1. pyrite-type platinum diantimonide (space group #205): GGA-PBE atomic volume 23.4 Å3/atom [experiment: volume = 22.28 Å³/atom (diffraction)]
2. PtCoO2 delafossite: PET-OMat-S (machine-learned potential) atomic volume 10.5 Å3/atom
3. GeSiO4 (space group #113): rigid-ion Morse (force field) atomic volume 8.9 Å3/atom
4. aluminum gallium phosphide AlGaP2 (space group #115): GGA-PBE atomic volume 20.9 Å3/atom
5. hafnium vanadium silicide HfVSi4 (space group #6): r²SCAN+D3(BJ) atomic volume 14.3 Å3/atom
6. Cs4Bi2AsCl3 (space group Cm): r²SCAN atomic volume 49.0 Å3/atom
7. cesium tetrachloropalladate(II) (space group #123): GGA-PBEsol atomic volume 35.9 Å3/atom [experiment: volume = 36.76 Å³/atom (diffraction)]
8. AlGa2BNP3 (space group #6): r²SCAN+D3(BJ) atomic volume 15.6 Å3/atom
9. MgZn2Se3 (space group Imm2): GGA-PBEsol atomic volume 23.5 Å3/atom
10. zinc-blende CdTe (space group F-43m): PET-MAD-S 1.6 (machine-learned potential) atomic volume 35.2 Å3/atom [experiment: volume = 34.01 Å³/atom (diffraction)]
11. delta-tungsten carbide: GGA-PBE atomic volume 10.5 Å3/atom [experiment: volume = 10.32 Å³/atom (diffraction)]
12. BaSrZrRuO6 (space group F-43m): revPBE atomic volume 14.0 Å3/atom